Calculations on α-tin selenide with rev-vdW-DF2 yield an a-axis lattice constant of 11.69 angstrom, a unit cell dimension b of 4.198 angstrom, a lattice parameter c of 4.462 angstrom, a density ρ of 5.996 g cm⁻³, an average nearest-neighbor distance of 2.780 angstrom and a mean interlayer spacing ⟨d⟩ of 5.845 angstrom. In the lab, SnSe (Pnma) shows a = 11.507, b = 4.155, c = 4.447 Å (orthorhombic GeSe-type, Pnma setting, powder diffraction, on the paper's own axes) and a density of 6.179 g/cm³ (273 K).
With DFT-PBEsol, we obtain for zinc-blende CdTe (F-43m) an a-axis lattice constant of 6.496 angstrom. In experiments on it, a = 6.478 Å (zinc blende).
With DFT-r2SCAN, we obtain for Hf substituting for Sc in ScInAlN3 (P-3m1) (1 in 8) an a-axis lattice constant of 3.124 angstrom, a lattice parameter c of 15.32 angstrom, a mean distance between the dopant and its 6 nearest neighbours of 2.210 angstrom and a volumetric strain based on volume per atom of 0.254 %.
Calculations on RuCuAl (F-43m) with DFT-r2SCAN yield an a-axis lattice constant of 5.629 angstrom.
With DFT-PBEsol, we obtain for scheelite-type yttrium chromate(V) an a-axis lattice constant of 4.984 angstrom, a lattice parameter c of 11.15 angstrom, a density ρ of 4.913 g cm⁻³, an average nearest-neighbor distance of 1.811 angstrom and a shortest interatomic distance of 1.708 angstrom. As measured, it has a = 5, c = 11.259 Å (synchrotron powder XRD).
Calculations on a 2D form of InSb3Se4Te2 with DFT-PBEsol yield an a-axis lattice constant of 4.078 angstrom, a unit cell dimension b of 7.029 angstrom, an average nearest-neighbor distance of 2.819 angstrom, a thickness d from the bottommost to the topmost atom of 7.058 angstrom and a mean nearest-neighbour (NN) distance of tellurium for a coordination number of 6 of 3.110 angstrom.
Calculations on Ge_In (site 1 of 2) in AlIn2ScO6 (R3, No. 146) (Ge doping level: 12.5%) with DFT-PBEsol yield an a-axis lattice constant of 5.255 angstrom, a lattice parameter c of 14.09 angstrom, a mean distance between the dopant and its 6 nearest neighbours of 2.173 angstrom and a volumetric strain based on volume per atom of -0.370 %.
Calculations on Li_Fe in ferrite (iron) (Li doping level: 6.25%) with DFT-PBE yield an a-axis lattice constant of 2.834 angstrom, a mean distance between the dopant and its 8 nearest neighbours of 2.455 angstrom and a volumetric strain based on volume per atom of 0.184 %.
With DFT-PBE, we obtain for hexagonal GaMn3 (P6_3/mmc, No. 194) (remark: not the ground state) an a-axis lattice constant of 5.144 angstrom, a lattice parameter c of 4.173 angstrom, a density ρ of 8.144 g cm⁻³, an average nearest-neighbor distance of 2.483 angstrom and a shortest interatomic distance of 2.454 angstrom. In experiments on it, a = 5.4, c = 4.35 Å (hexagonal DO19). In experiments on GaMn3 (tetragonal, I4/mmm), the density is 7184 kg/m³ (300 K, from X-ray cell).
Calculations on Ni_Co in Al2AgCo (P4/mmm, No. 123) ((001) biaxial strain ε_∥ = -3% (ordered-cell indexing), 25% Ni) with DFT-PBEsol yield an a-axis lattice constant of 2.764 angstrom, a lattice parameter c of 7.054 angstrom, a mean distance between the dopant and its 8 nearest neighbours of 2.445 angstrom and a volumetric strain based on volume per atom of 0.479 %.
Calculations on NbTiN2 (P4/mmm, No. 123) with DFT (LDA) yield an a-axis lattice constant of 3.027 angstrom, a lattice parameter c of 4.270 angstrom, a density ρ of 7.163 g cm⁻³, an average nearest-neighbor distance of 2.135 angstrom and a mean nearest-neighbour (NN) distance of nitrogen for a coordination number of 6 of 2.139 angstrom.
Calculations on Fe substituting for Co in H2CoO2 (C2/m) (1 in 10) with rVV10 yield an a-axis lattice constant of 5.679 angstrom, a unit cell dimension b of 3.157 angstrom, a lattice parameter c of 4.575 angstrom, a mean distance between the dopant and its 6 nearest neighbours of 2.133 angstrom and a volumetric strain based on volume per atom of 0.252 %.
Calculations on SnMgNa2 (P6_3/mmc, No. 194) with DFT-PBEsol yield an a-axis lattice constant of 5.020 angstrom, a lattice parameter c of 9.959 angstrom, a density ρ of 2.888 g cm⁻³, an average nearest-neighbor distance of 3.090 angstrom and a shortest interatomic distance of 2.898 angstrom. When SnMgNa2 (P63/mmc) is measured, a = 5.049, c = 10.095 Å (293 K, diffraction).
Calculations on MoWO6 (Pm, No. 6) (at a (001) biaxial strain of +3%, indices referred to the ordered structure's axes) with rVV10 yield an a-axis lattice constant of 3.992 angstrom, a unit cell dimension b of 3.858 angstrom and a lattice parameter c of 7.017 angstrom.
Calculations on CdHgPI (Pmm2) with DFT-PBEsol yield an a-axis lattice constant of 4.424 angstrom, a unit cell dimension b of 4.467 angstrom and a lattice parameter c of 6.363 angstrom.
Calculations on Te_Cl in a sheet of yttrium monochloride (1 out of 18) with DFT-PBEsol yield an a-axis lattice constant of 3.700 angstrom, a thickness d from the bottommost to the topmost atom of 6.787 angstrom, a mean distance between the dopant and its 3 nearest neighbours of 2.951 angstrom and a relative variation of the area per atom of 2.171 %.
Calculations on Pb substituting for Ga (3-fold site) in RuGa3 (P42/mnm) (4.17% Pb) with DFT-PBEsol yield an a-axis lattice constant of 6.466 angstrom, a lattice parameter c of 6.729 angstrom, a mean distance between the dopant and its 3 nearest neighbours of 2.655 angstrom and a volumetric strain based on volume per atom of 1.547 %.
Calculations on BiBaO2Br (I4mm, No. 107) with DFT-PBEsol yield an a-axis lattice constant of 4.058 angstrom, a lattice parameter c of 13.45 angstrom, a density ρ of 6.872 g cm⁻³, an average nearest-neighbor distance of 2.545 angstrom and a shortest interatomic distance of 2.245 angstrom.
With DFT (LDA), we obtain for WC-type tantalum carbide (P-6m2, No. 187) an a-axis lattice constant of 3.003 angstrom and a lattice parameter c of 2.842 angstrom.
Calculations on C substituting for B (next to 5 B and 1 P) in B6P (R-3m) (1 in 24) with DFT-r2SCAN yield an a-axis lattice constant of 5.931 angstrom, a lattice parameter c of 11.90 angstrom, a mean distance between the dopant and its 6 nearest neighbours of 1.775 angstrom and a volumetric strain based on volume per atom of -0.643 %.
Calculations on Nb substituting for Mo (site 1 of 3) in TiMoN2 (P-6) (16.7% Nb) with DFT-r2SCAN yield an a-axis lattice constant of 5.085 angstrom, a lattice parameter c of 5.685 angstrom, a mean distance between the dopant and its 6 nearest neighbours of 2.151 angstrom and a volumetric strain based on volume per atom of 0.669 %.
With DFT-r2SCAN, we obtain for Heusler TiRu2Al (Fm-3m) an a-axis lattice constant of 6.057 angstrom.
With rev-vdW-DF2, we obtain for Pd2TeSe3 (Pc, No. 7) an a-axis lattice constant of 6.352 angstrom, a unit cell dimension b of 6.305 angstrom and a lattice parameter c of 6.366 angstrom.
With DFT-PBE, we obtain for Si_P in Ga4PAs3 (Amm2, No. 38) (1 out of 4) an a-axis lattice constant of 4.026 angstrom, a unit cell dimension b of 8.066 angstrom, a lattice parameter c of 11.37 angstrom, a mean distance between the dopant and its 4 nearest neighbours of 2.412 angstrom and a volumetric strain based on volume per atom of 0.506 %.
With DFT-PBE, we obtain for S_As (next to 4 In) in Ga3In3P4As2 (P3m1, No. 156) (1 out of 6) an a-axis lattice constant of 4.092 angstrom, a lattice parameter c of 20.35 angstrom, a mean distance between the dopant and its 4 nearest neighbours of 2.630 angstrom and a volumetric strain based on volume per atom of 0.001 %.
Calculations on Fe_W (site 2 of 4) in W4Se5Te3 (Pm, No. 6) (1 out of 8) with rVV10 yield an a-axis lattice constant of 5.969 angstrom, a unit cell dimension b of 3.445 angstrom, a lattice parameter c of 13.64 angstrom, a mean distance between the dopant and its 6 nearest neighbours of 2.575 angstrom and a volumetric strain based on volume per atom of -0.158 %.
With DFT-PBE, we obtain for ZnLaSbO (P4/nmm, No. 129) an a-axis lattice constant of 4.248 angstrom, a lattice parameter c of 9.640 angstrom, a density ρ of 6.531 g cm⁻³, an average nearest-neighbor distance of 2.580 angstrom and a shortest interatomic distance of 2.416 angstrom. Experiment gives it a = 4.226, c = 9.538 Å (powder, 293 K, X-ray diffraction).
Calculations on moganite (silica) with DFT-r2SCAN yield an a-axis lattice constant of 13.81 angstrom, a unit cell dimension b of 4.859 angstrom, a lattice parameter c of 8.723 angstrom, a density ρ of 2.629 g cm⁻³, an average nearest-neighbor distance of 1.612 angstrom and a β (conventional cell) of 128.9 degrees. In the lab, SiO2 (amorphous, fused quartz fiber) shows a density of 2.2 g/cm³.
With DFT-PBE, we obtain for Mo5Ge3 (I4/mcm, No. 140) an a-axis lattice constant of 9.887 angstrom and a lattice parameter c of 4.991 angstrom. In experiments on it, a = 9.845, c = 4.965 Å (single crystal, single-crystal diffraction).
Calculations on C_N (next to 1 Nb and 5 Ta) in NbTa2N3 (Cm, No. 8) (C doping level: 11.1%) with DFT-PBEsol yield an a-axis lattice constant of 7.655 angstrom, a unit cell dimension b of 2.939 angstrom, a lattice parameter c of 5.836 angstrom, a mean distance between the dopant and its 6 nearest neighbours of 2.217 angstrom and a volumetric strain based on volume per atom of 0.517 %.
Calculations on In substituting for Si in ZnSiN2 (R3m) (1 in 7) with DFT-PBEsol yield an a-axis lattice constant of 3.091 angstrom, a lattice parameter c of 15.63 angstrom, a mean nearest-neighbor distance d_NN of the dopant site of 2.045 angstrom and a volumetric strain based on volume per atom of 3.008 %.
Calculations on Cl_Te (site 5 of 6) in a sheet of InSb3Te6 (1 out of 12) with DFT-PBEsol yield an a-axis lattice constant of 4.219 angstrom, a unit cell dimension b of 7.313 angstrom, a thickness d from the bottommost to the topmost atom of 7.401 angstrom, a mean distance between the dopant and its 3 nearest neighbours of 2.901 angstrom and a relative variation of the area per atom of -0.226 %.